{"formula": "zinc blende cadmium selenide", "case": "-2.4% uniaxial strain along [111], other dimensions held", "xc": "hybrid DFT (HSE06)", "calculated E_gap [eV]": 1.49, "measured": "unstrained CdSe (zincblende, F-43m): band gap 1.7 eV (300 K)"}
{"formula": "SiSe2", "sg": "C222", "xc": "optB88-vdW", "atomic volume [A^3/atom]": 26.1, "measured": "SiSe2 (Ibam): volume 28.25 Å³/atom (diffraction)"}
{"formula": "orthorhombic Sc6GaN7", "sg": "Immm", "xc": "hybrid DFT (HSE06)", "calculated direct band gap [eV]": 1.525}
{"formula": "monoclinic Ti2NbGeSi5", "sg": "C2", "xc": "DFT-PBEsol", "bulk modulus K [GPa]": 161}
{"formula": "monoclinic TlVBr6", "sg": "C2/m", "xc": "DFT-PBEsol", "calculated E_gap [eV]": 0.18}
{"formula": "orthorhombic AlSe (aluminum monoselenide)", "sg": "Immm", "xc": "rMS-RPBEl", "atomic volume [A^3/atom]": 20.2}
{"formula": "cubic Ba4O3", "sg": "P-43m", "case": "+2.4% biaxial strain in the (111) plane", "xc": "DFT-PBEsol", "remark": "without LO-TO splitting", "highest Γ-point phonon frequency [cm^-1]": 326}
{"formula": "CaRhP", "sg": "P63/mmc", "case": "on the lattice of CaAuP", "xc": "DFT (r2SCAN)", "total magnetic moment per atom [μB per atom]": 0.00}
{"formula": "tetragonal Ba2LaAgF8", "sg": "I4/mmm", "xc": "DFT-PBEsol", "low-frequency dielectric constant": 11.4}
{"formula": "rhombohedral LiFePb2O6", "sg": "R3", "xc": "DFT-PBEsol", "remark": "without LO-TO splitting", "highest Γ-point phonon frequency [cm^-1]": 589}
{"formula": "trigonal ZrSn2S2Se4", "sg": "P3m1", "case": "-2.4% uniaxial strain along [0001]", "xc": "rVV10", "atomic volume [A^3/atom]": 25.2}
{"formula": "triclinic Sn4Si3GeSe12", "sg": "P1", "xc": "DFT (LDA)", "hole effective mass (harmonic mean over directions) [m₀]": 0.706}